{"compound": "KLaF4", "space_group": "P4/mmm", "method": "r2SCAN", "formation energy [eV/atom]": -4.04}
{"compound": "α-ThSi2-type strontium disilicide", "method": "PBEsol+D3(BJ)", "remark": "doubtful: it includes the strain energy of another functional's geometry", "formation energy [eV/atom]": -0.49, "experimental value": "formation enthalpy -120.9 kJ/mol (298 K, Knudsen effusion mass spectrometry and weight loss)"}
{"compound": "CoPtNiSi3", "space_group": "R3m", "method": "PET-OMat-S (machine-learned potential)", "formation energy [eV/atom]": -0.36}
{"compound": "ZrRuFeGe", "space_group": "F-43m", "method": "AM05", "formation energy [eV/atom]": -0.50}
{"compound": "SnGeSe4", "space_group": "P-42c", "method": "r2SCAN", "formation energy [eV/atom]": -0.34}
{"compound": "Cu3Ga2", "space_group": "C2/m", "method": "SCAN+rVV10", "remark": "doubtful: it includes the strain energy of another functional's geometry", "formation energy [eV/atom]": -0.08}
{"compound": "Co8SiGe", "space_group": "P4/m", "method": "PBEsol", "formation energy [eV/atom]": -0.17}
{"compound": "Sn2Hg2SeTe3", "space_group": "R3m", "method": "rVV10", "formation energy [eV/atom]": -0.18}
{"compound": "Nb3Sc2Zn", "space_group": "P4/mmm", "method": "PBEsol", "formation energy [eV/atom]": 0.10}
{"compound": "Ga2Al3N3P2", "space_group": "R3m", "method": "BLYP", "remark": "doubtful: it includes the strain energy of another functional's geometry", "formation energy [eV/atom]": -0.62}
{"compound": "IrPtAg2Cu6", "space_group": "Pm", "method": "PBEsol", "formation energy [eV/atom]": 0.06}
{"compound": "lead hexafluorozirconate", "space_group": "Fm-3m", "method": "PET-MAD-S 1.6 (machine-learned potential)", "formation energy [eV/atom]": -3.49}
{"compound": "Nb4CuSn", "space_group": "I422", "method": "r2SCAN", "formation energy [eV/atom]": 0.04}
{"compound": "KBaBiI6", "space_group": "P312", "method": "LDA", "formation energy [eV/atom]": -1.41}
{"compound": "TlBiO4", "space_group": "Cmmm", "method": "vdW-DF-cx", "remark": "doubtful: the cells may differ in a second way, such as a distortion that only some of them made, so their differences needn't come from the stated change", "formation energy [eV/atom]": -0.84}
{"compound": "InGa4As5", "space_group": "R3m", "method": "r2SCAN", "formation energy [eV/atom]": -0.43}
{"compound": "LiAg2Si", "space_group": "Fm-3m", "method": "r²SCAN-L", "formation energy [eV/atom]": -0.03}
{"compound": "PtSeBr2", "space_group": "P21/m", "method": "r²SCAN+rVV10", "formation energy [eV/atom]": -0.47}
{"compound": "Hf5C", "space_group": "R-3m", "method": "rev-vdW-DF2", "formation energy [eV/atom]": -0.37}
{"compound": "In4N2PAs", "space_group": "R3m", "method": "r²SCAN+SOC", "formation energy [eV/atom]": -0.01}
{"compound": "β-beryllium oxide", "method": "PBEsol", "formation energy [eV/atom]": -2.83, "experimental value": "BeO (bromellite, P63mc): formation enthalpy -598.7 kJ/mol (298 K)"}
{"compound": "AlPbTe3", "space_group": "P-31m", "method": "rVV10", "formation energy [eV/atom]": -0.12}
{"compound": "K2MgC2O6", "space_group": "R-3m", "method": "PBEsol", "formation energy [eV/atom]": -1.99}
{"compound": "LiAu2Sn", "space_group": "Fm-3m", "method": "HSE06", "formation energy [eV/atom]": -0.37}
{"compound": "K2AgOI", "space_group": "P4/mmm", "method": "HSE06", "formation energy [eV/atom]": -1.08}
{"compound": "Al2B2AsBi3", "space_group": "C2", "method": "r2SCAN", "formation energy [eV/atom]": 0.32}
{"compound": "ZrTiZn", "space_group": "I4mm", "method": "r2SCAN", "formation energy [eV/atom]": -0.17}
{"compound": "Ag2InAlO2Se2", "space_group": "P1", "method": "r2SCAN", "formation energy [eV/atom]": -1.05}
{"compound": "Ca2SeTe", "space_group": "P4/mmm", "method": "RPA@r²SCAN", "formation energy [eV/atom]": -2.04}
{"compound": "Hf3Ru2Co", "space_group": "P4/mmm", "method": "SOGGA", "formation energy [eV/atom]": -0.64}
{"compound": "stannite copper zinc germanium selenide", "space_group": "I-42m", "method": "PBEsol", "formation energy [eV/atom]": -0.34}
{"compound": "ZrMoN", "space_group": "P4/nmm", "method": "PBEsol", "formation energy [eV/atom]": -1.27}